Calculated properties

## wolframite-type NiMoO₄
HSE06 hybrid DFT results
calculated widest gap near the Fermi level: 2.491 eV
calculated gap between filled and empty levels: 2.491 eV
largest spin moment on one atom: 1.692 μB
observed: band gap = 1.7 eV (polycrystal, 295 K, optical reflectance edge); NiMoO4 (C2/m): ordered moment = 1.45 μB (for Ni, 1.5 K, neutron powder diffraction)

## tetragonal Hf1 Pd2 Pt1 [P4/mmm]
DFT (PBEsol) results
density of states within about 0.4 eV of the Fermi level: 0.328 states/eV per atom

## trigonal Sb2 Sc1 Y1 [P3̄m1]
DFT (PBEsol) results
lowest optical phonon at the zone centre (negative if imaginary): 107.9 cm⁻¹

## orthorhombic Bi2 Rh2 Y1 [Pmmn]
HSEsol results
density of states within about 0.4 eV of the Fermi level: 0.447 states/eV per atom

## ZrNi4P2 [P42/mnm], (001) surface, 3.5 Å film
r²SCAN+rVV10 results
work function: 4.59 eV

## tetragonal Fe1 Pt3 [I4/mmm]
MEAM (force field) results
volume: 14.2 Å³ per atom
observed: Fe1 Pt3 (Pm-3m): volume = 14.42 Å³/atom (diffraction)

## monoclinic Au1 Ba1 Sc1 Se3(010) slab [P2₁/m], 8.1 Å thick film
TASK results
calculated band gap: 2.46 eV

## tetragonal In1 Mn1 Ti2 [P4/mmm]
DFT (PBEsol) results
density of states within about 0.4 eV of the Fermi level: 0.607 states/eV per atom

## L21 NbCo₂Al
PBEsol+DMFT results
largest lasting moment of a d shell in the paramagnet: 0.547 μB
largest instantaneous moment of a d shell: 1.707 μB
mass enhancement of the quasiparticles: 2.016

## hexagonal Cu1 Ge1 Sr1 [P6̄m2], Fe_Cu center, sublattice concentration 1/8
r2SCAN meta-GGA results
lattice constant a: 4.164 Å
lattice constant c: 4.683 Å
mean distance from the doped site to its 3 nearest neighbours: 2.395 Å
change in volume per atom: 0.581 %

## Cu2CrS4, Au substituting for Cu in a sheet, 1 in 8
r²SCAN-L results
electron affinity: 5.14 eV

## hcp Ag(101̄1) slab [P6₃/mmc], 10.9 Å thick film
DFT (PBEsol) results
work function: 4.44 eV
observed: Ag (Fm-3m): work function = 4.6 eV

## HfTa4Ir5 [P4/mmm], (110) surface, 4.1 Å film
HSEsol results
calculated band gap: 0.00 eV

## tetragonal Ag12 Ga1 Zn3 [P4/mmm], neutral Zn_Ag center (site 3 of 5), vs. pure elements, 32 atoms/cell
optPBE-vdW results
remark: doubtful: it includes the strain energy of another functional's geometry
formation energy: -0.07 eV

## triclinic S1 Te3 Zn4 [P1], neutral Va_Te center (site 1 of 3), vs. pure elements, 32 atoms/cell
OFR2 results
remark: doubtful: it includes the strain energy of another functional's geometry
formation energy: 3.13 eV

## monoclinic Bi1 S1 Te1(001) slab [C2/m], 11.3 Å thick film
HSE06 hybrid DFT results
calculated smallest direct gap: 0.998 eV